Calculated properties

Sr2AlNbO6 (Fm-3m), +1% biaxial strain in the (110) plane by DFT (LDA) -> volume 11.6 Å3/atom
La₂YFe₃Si₆ (C2/m, #12) by DFT-PBEsol -> compression modulus 129 GPa
Ge3Si (R3m), +2% biaxial strain in the (0001) plane by GW (G0W0 from HSE06) -> calculated minimum direct energy gap 0.793 eV
cadmoselite (CdSe), -2.25% uniaxial strain along [11-20] by WC -> volume 28.5 Å3/atom; vs measured: unstrained CdSe (P63mc): volume 28.05 Å³/atom (diffraction)
CdZn₃SeTe₃ (R3m, #160), at 4 GPa by BEEF-vdW -> volume 27.9 Å3/atom
CoAuBi3 (P21/m), +2% biaxial strain in the (001) plane, other dimensions held by rev-vdW-DF2 -> electronic density of states near the Fermi level (within about 0.2 eV) 0.638 states/eV per atom
ScAuSi (F-43m) by TASK -> calculated electronic band gap 0.62 eV
hcp Ir (P63/mmc), +3.6% biaxial strain in the (11-20) plane by MEAM (force field) (remark: without LO-TO splitting) -> highest phonon wavenumber at q = 0 (without LO–TO splitting) 232 cm^-1